DFT results

At the MS0 level, ordered Zr0.75Ti0.25Sb0.5As0.5 [P-6m2] (ordered P3m1 structure with 15% unlike-atom pairs) (remark: doubtful: it includes the strain energy of another functional's geometry) shows an energy relative to the P3m1 order with 20% unlike pairs of 0.699 meV/atom.
According to r²SCAN+D3(BJ), rhombohedral S [R-3] (-1.5% biaxial strain in the (11-20) plane) has a volume of 22.6 Å³ per atom. Measurements on unstrained S (R-3) find a volume of 23.56 Å³/atom (183 K, diffraction).
According to DFT-PBEsol, YBaGe2 [Cmcm] has a calculated band gap of 0.00 eV.
At the SevenNet-l3i5 (machine-learned potential) level, 1T-CrS2 (remark: doubtful: it includes the strain energy of another functional's geometry) shows a formation energy of -0.54 eV per atom.
According to DFT-r2SCAN, Bi2ScS4Cl [C2/m] has an electron effective mass of 0.29 electron masses.
At the HSE06+D3(BJ) level, GaCuAs2Se6 [P-31c] shows a calculated band gap of 0.69 eV.
According to rev-vdW-DF2, ordered In0.5Al0.5S [Pnma] has an electron effective mass of 0.28 electron masses.
According to DFT-r2SCAN, W [Pm-3n] has a lattice constant a of 5.053 Å, a density of 18.92 g/cm³, a mean distance to the nearest neighbour of 2.601 Å and a shortest distance from W to another atom of 2.527 Å. Experiment gives it a = 5.03 Å (beta-W type (A15)) and a density of 19 g/cm³ (β (A15)).
According to rVV10, C4H10Se [P1] ((010) biaxial strain, ε = +1%) (remark: doubtful) has an electron effective mass of 0.94 electron masses.
At the SCAN level, CaPb2SnTe3S [Pm] (remark: doubtful) shows a hole mass (harmonic mean over directions) of 0.139 m_e.
At the DFT-PBEsol level, Pb2Ba [Pnma] shows a volume of 35.6 Å³ per atom.
At the PET-OMAD-S (machine-learned potential) level, YSc2Hf3N6 [C2/m] (+3% biaxial strain in the (010) plane) shows a volume of 12.2 Å³ per atom.
At the DFT-r2SCAN level, Bi3InNi2 [Amm2] (cell parameters taken from Ag2InBi3) shows a mean distance to the nearest neighbour of 2.755 Å and a mean distance from the Ni site to its first shell of neighbours of 2.955 Å.
At the DFT-r2SCAN level, HfZr4Zn5 [P4/mmm] (+1.6% uniaxial strain along [100]) shows a lattice constant c of 16.48 Å, a density of 7.912 g/cm³, a mean distance to the nearest neighbour of 2.867 Å, a shortest distance from Zn to its first shell of neighbours of 2.840 Å, a longest distance from Zn to its first shell of neighbours of 3.367 Å and a mean transverse strain of -0.635 %.
At the DFT-PBEsol level, NbLu3O7 [Cmcm] shows a volume of 12.3 Å³ per atom.
At the SevenNet-0 (machine-learned potential) level, SmMn2Ga2 [I4/mmm] (remark: not the ground state; without LO-TO splitting) shows a highest zone-center phonon of 225 cm⁻¹.
According to DFT-PBEsol, CdAlPd4Ca4 [Pmmm] has a volume of 21.7 Å³ per atom.
According to DFT-PBEsol, Pt3V2 [Cmcm] (cell parameters taken from V2Ni3) has a density of states within about 0.2 eV of the Fermi level of 0.671 states/eV per atom, a shear modulus (Hill average) of 252.2 GPa, a Young's modulus (Hill average) of 673.4 GPa, a Poisson's ratio (Hill average) of 0.335, a longitudinal speed of sound in a polycrystal of 7.099 km/s and a transverse speed of sound in a polycrystal of 3.534 km/s.
According to r²SCAN-L, Ga2CdPtBa [I-4m2] (-2.25% [110] uniaxial strain) has a calculated band gap of 0.00 eV.
At the DFT-HSE06 level, Zn6SnSSe6 [R3m] shows a calculated band gap of 1.66 eV.
According to DFT (LDA), CsAsF4 [C2] (remark: doubtful: it relaxed to a cell whose proportions differ from the given one's by over 8%) has an electron effective mass of 1.90 electron masses.
According to DFT (LDA), Zn6Pd2Pt [C2/m] ((001) biaxial strain, ε = -0.75%) has a density of states within about 0.2 eV of the Fermi level of 0.260 states/eV per atom.
At the DFT (LDA) level, ZrNiAs [Cmcm] (-0.8% biaxial strain in the (001) plane) shows a density of states within about 0.2 eV of the Fermi level of 0.756 states/eV per atom.
According to r²SCAN+D3(BJ), CO2 [P4_2/mnm] (starting from the P41212 structure) has a formation energy of -1.40 eV per atom.